DFT results

PtPdGeSi [Pm], uniaxial strain ∥ [100]: +1.6%
functional: DFT (PBEsol)
atomic volume: 15.4 A^3/atom

SrAl2SnO6 [I-42m]
functional: rigid-ion Morse (force field)
remark: without LO-TO splitting
maximum zone-center phonon frequency (no LO-TO splitting): 872 cm-1

InGaSb2 [F-43m]
functional: DFT (PBE)
atomic volume: 33.3 A^3/atom

Sc2InAlN4 [Pmmm]
functional: DFT (PBE)
atomic volume: 11.2 A^3/atom

Al3B5N8 [Pmm2], under 3 GPa
functional: PBE0@PBE
computed energy band gap: 5.02 eV

GeHfO4 [P21/c]
functional: DFT (PBE)
computed direct gap Eg,dir: 2.393 eV

Zr2CN [Pmmn]
functional: SCAN
computed energy band gap: 0.00 eV

SiSn [P63mc]
functional: r2SCAN meta-GGA
computed direct gap Eg,dir: 0.453 eV

L10 NiCu, -1.6% (001) biaxial strain
functional: DFT-LDA
atomic volume: 10.4 A^3/atom

β-Si3N4 [P63/m], +2.4% uniaxial strain along [1-100], other dimensions held
functional: DFT (PBEsol)
remark: doubtful
strain energy: 7.436 meV/atom

CuSn3O4 [P4mm], +1.5% (100) biaxial strain
functional: rev-vdW-DF2
atomic volume: 17.1 A^3/atom

WTe2, 2D form, uniaxially strained in-plane by -0.8%, normal to a shortest lattice vector
functional: HSE06@PBE
remark: doubtful: the step to a band edge, which was taken from another method's bands, may not hold here
E_vac − E_CBM: 3.11 eV

CdIn2SnO6 [P-3m1]
functional: r2SCAN+rVV10
remark: doubtful: it includes the strain energy of another functional's geometry
formation energy: -1.63 eV per atom

InNbCSn [P3m1], at 0.5 GPa
functional: vdW-DF-cx
mean density of states in a window of roughly ±0.2 eV centred on EF: 0.475 states/eV per atom
mean carrier speed at the Fermi energy: 3.619 10⁵ m/s

CuAu-ordered AlGaAs2
functional: DFT (PBE)
bulk modulus: 64 GPa

Nb3W4Mo [Cmm2], -2% (001) biaxial strain
functional: DFT (PBE)
longest W bond length in the first coordination shell: 3.240 Å
lattice strain perpendicular to the (001) planes: 2.037 %

WMo3 [P2/m], +1.5% (001) biaxial strain
functional: r2SCAN meta-GGA
mean density of states in a window of roughly ±0.2 eV centred on EF: 0.527 states/eV per atom

Gd2EuO3 [Imm2], uniaxial strain ∥ [100]: +3%
functional: DFT (PBE)
computed energy band gap: 0.00 eV

LaScAl2O6 [P-3m1]
functional: DFT (PBEsol)
elastic Debye temperature θD: 562.6 K

HfTa3C4 [Pm-3m]
functional: r2SCAN meta-GGA
computed energy band gap: 0.00 eV

KY2CuS4 [Cmcm]
functional: DFT (PBE)
remark: doubtful: it includes the strain energy of another functional's geometry
formation energy: -1.69 eV per atom

Ag2As2S3Te3 [Cm], +1% (001) biaxial strain
functional: DFT (PBE)
atomic volume: 31.1 A^3/atom

WSTe [R3m]
functional: r2SCAN+rVV10
atomic volume: 21.4 A^3/atom

Na2Mn3PdO6 [P-1]
functional: PBE+U
atomic volume: 15.4 A^3/atom

SnSSe, sheet, on the lattice of TiSSe
functional: HSE06 hybrid DFT
remark: doubtful
ionization potential: 5.73 eV

1T-SnSe2, uniaxial strain ∥ [1-100]: +0.5%
functional: DFT-LDA
atomic volume: 24.7 A^3/atom
experiment: unstrained SnSe2 (P-3m1): volume 25.74 Å³/atom (diffraction)

TaRuN2 [P-6m2]
functional: DFT (PBEsol)
mean density of states in a window of roughly ±0.2 eV centred on EF: 0.890 states/eV per atom
mean carrier speed at the Fermi energy: 2.600 10⁵ m/s

hexagonal close-packed K
functional: DFT (PBEsol)
D_calc: 0.914 g/cm³
unit cell dimension c: 7.579 Å
experiment: K (Im-3m): density 860 kg/m³ (at STP)

In4PAsSb2 [P3m1], under biaxial strain of -2.25% in the (0001) plane, other dimensions fixed
functional: DFT (PBEsol)
strain energy: 13.72 meV/atom
mean in-plane stress σ∥ (positive = tensile): -3.027 GPa

MgPtTiO4 [Imma]
functional: DFT (PBEsol)
computed energy band gap: 0.00 eV

CaSrHf2O6 [P4/mmm], under 5 GPa
functional: DFT (PBEsol)
atomic volume: 13.2 A^3/atom

As4AlGaN3P3 [P3m1]
functional: LAK
mean density of states in a window of roughly ±0.4 eV centred on EF: 0.190 states/eV per atom